DFT results

- monoclinic GaO3Sc (Cm): MACE-MPA-0 (machine-learned potential) ΔHf -2.77 eV per atom
- HfMoCSi (R3m): LAK (remark: doubtful: it includes the strain energy of another functional's geometry) ΔHf -0.32 eV per atom
- orthorhombic PbSi3 (Fmm2): DFT (PBE) ΔHf 0.35 eV per atom
- rhombohedral C5MoTi4 (R-3m): DFT (PBE) ΔHf -0.74 eV per atom
- wurtzite BeSe (P63mc): DFT (PBE) ΔHf -0.79 eV per atom
- orthorhombic Ge2NbSn (Pmm2): MACE-MPA-0 (machine-learned potential) (remark: doubtful: it relaxed to a cell whose proportions differ from the given one's by over 8%) ΔHf 0.35 eV per atom
- KInSn (F-43m): PBE+D3(BJ) ΔHf -0.09 eV per atom
- Eu3Fe6Ga2 (Im-3m): PBE+U ΔHf 0.09 eV per atom
- monoclinic Ga3O6Sc (Cm): MACE-MPA-0+D3(BJ) (machine-learned potential) ΔHf -2.50 eV per atom
- monoclinic Pb8S3Se5 (Pm): DFT (LDA) (remark: doubtful: it includes the strain energy of another functional's geometry) ΔHf -0.53 eV per atom
- LiCuCl2 (Pmn21): DFT (PBE) (remark: doubtful: it includes the strain energy of another functional's geometry) ΔHf -1.13 eV per atom
- orthorhombic Cd5S4Se (Imm2): DFT (r2SCAN) ΔHf -0.78 eV per atom
- rhombohedral Na2NbO6Ta (R3): DFT (LDA) ΔHf -3.07 eV per atom
- tetragonal CaO2OsS (P4/mmm): DFT (PBE) ΔHf -1.22 eV per atom
- tetragonal CuZr2: DFT (LDA) ΔHf -0.12 eV per atom; vs experimental value: formation enthalpy -33 kJ/mol, or -0.114 eV per atom (by calorimetry)
- trigonal CGeOSr (P3m1): MACE-MPA-0 (machine-learned potential) ΔHf -0.13 eV per atom
- alpha-quartz BeF2: PET-MAD-S 1.6 (machine-learned potential) ΔHf -3.52 eV per atom; vs experimental value: formation enthalpy -1026.8 kJ/mol (quartz type, 298 K)
- monoclinic FeRuTe4 (P2/m): DFT (LDA) ΔHf -0.32 eV per atom
- Cd3PSb (Pmm2): DFT (PBEsol) ΔHf 0.07 eV per atom
- rhombohedral AlN4ScY2 (R-3m): DFT (PBE) ΔHf -1.56 eV per atom
- tetragonal Ge3HfO8 (P-42m): DFT (PBEsol) ΔHf -2.01 eV per atom
- orthorhombic AlGa3P2Sb2 (Amm2): PBE+D3(BJ) ΔHf -0.21 eV per atom
- rhombohedral Hf5N8Si (R-3m): PET-OMAD-S (machine-learned potential) ΔHf -1.53 eV per atom
- D022 Al3Ta: vdW-DF-cx ΔHf -0.30 eV per atom; vs experimental value: formation enthalpy -95.3 kJ/mol (298 K, Knudsen effusion mass spectrometry)